Within PET-OMat-S (machine-learned potential), hexagonal Fe₂SbTe in #187 (uniaxially strained by +1.6% along [0001]) is found to have an atomic volume of 18.5 Å3/atom.

Within r2SCAN+D3(BJ), trigonal TiSnS₄ in #156 (remark: doubtful) is found to have a hole eff. mass (directional harmonic avg.) of 0.286 m0.

tetragonal KBiTi₂O₆ in #121 was studied in MACE-MPA-0 (machine-learned potential), where its ΔEf equals -2.52 eV per atom.

orthorhombic Cu₂BrI in #26 was studied in DFT-PBE, where its ΔEf equals -0.28 eV per atom.

tetragonal Al₄Sb₃Bi in #115 (using the Ga₄Sb₃Bi cell parameters) was studied in SevenNet-0+D3(BJ) (machine-learned potential), where its bulk modulus equals 56 GPa.

tetragonal Ru₄Pt₂NiAl₇ in #99 (uniaxially strained by +1.2% along [110]) was studied in DFT-r2SCAN, where its average transverse strain equals -0.289 %.

AlVC2 in P3m1 (-2% uniaxial strain along [0001]) was studied in PET-OMat-S (machine-learned potential), where its strain energy equals 3.195 meV atom⁻¹ and its applied uniaxial stress (σ > 0 for tension) equals -4.765 GPa.

Within DFT (LDA), CuPt-ordered GaAlAs2 in R3m (-2.25% uniaxial strain along [0001], other dimensions held) is found to have a strain energy of 5.396 meV atom⁻¹ and an applied uniaxial stress (σ > 0 for tension) of -3.462 GPa.

Within DFT-PBEsol, rhombohedral SnSi₄Ge₅ in #160 is found to have an atomic volume of 22.6 Å3/atom.

Within PET-OMAD-S (machine-learned potential), In5As2Sb3 in R3m is found to have a lowest optical-branch frequency at the BZ center (negative for an imaginary mode) of 26.58 1/cm.

In experiments on unstrained HfSiO4 (I41/amd), the highest zone-centre phonon is 1022 cm⁻¹ (powder, Raman spectroscopy). tetragonal HfSiO₄ in #115 (using the HfTiO₄ cell parameters) was studied in DFT-PBE (remark: without LO-TO splitting), where its highest optical phonon frequency at Γ equals 691 1/cm.

Within rigid-ion Morse (force field), orthorhombic SnSiO₄ in #65 (uniaxially strained by -1% along [100]) is found to have an atomic volume of 10.0 Å3/atom.